Computed values

Experimentally, bulk GaSb (zincblende, F-43m) has a band gap of 0.81 eV (4 K).
Q: What does vdW-DF3-opt2 give for the (100) surface of GaSb (space group I-4m2) (13.6 Å film)?
A: The calculated band gap is 0.00 eV.

Task: estimate the r²SCAN+D3(BJ) result for substitutional Ru on the Ag site (RuAg) in chalcopyrite silver aluminium sulfide (sublattice concentration 1/10).
Answer: net spin moment of the cell 3 μB and largest spin moment on one atom 2.165 μB

Experimentally, VSi2 (P6222) has a work function of 3.2 eV (298 K).
Q: What does r²SCAN give for the (112̄0) C40 vanadium disilicide surface (film thickness 5.3 Å)?
A: The work function is 4.37 eV.

Q: What does PBEsol give for the (0 1 0) monoclinic Rb₂Si₂Se₅ surface (space group C2/c) (film thickness 8.0 Å)?
A: The electron affinity is 2.56 eV.

Task: estimate the r²SCAN result for F substituting for B in La3Rh9B2Sb (space group P-3m1) (1 in 4).
Answer: substitution energy 0.43 eV

Q: What does r²SCAN give for BaPt2InSn (space group P21/m)?
A: The formation energy is -0.85 eV per atom.

Q: What does optB88-vdW give for Cd substituting for W in triclinic CuWO4 (space group P-1) (1 in 4) (remark: not the ground state)?
A: The net spin moment of the cell is 0.010 μB and the largest spin moment on one atom is 0.004 μB.

Q: What does SOGGA give for substitutional Pb on the Al site (PbAl) (5-fold site) in orthorhombic Ba₂MgAl₃Ge₄ (space group C222) (sublattice concentration 1/9) (remark: doubtful: it includes the strain energy of another functional's geometry)?
A: The substitution energy is 0.84 eV.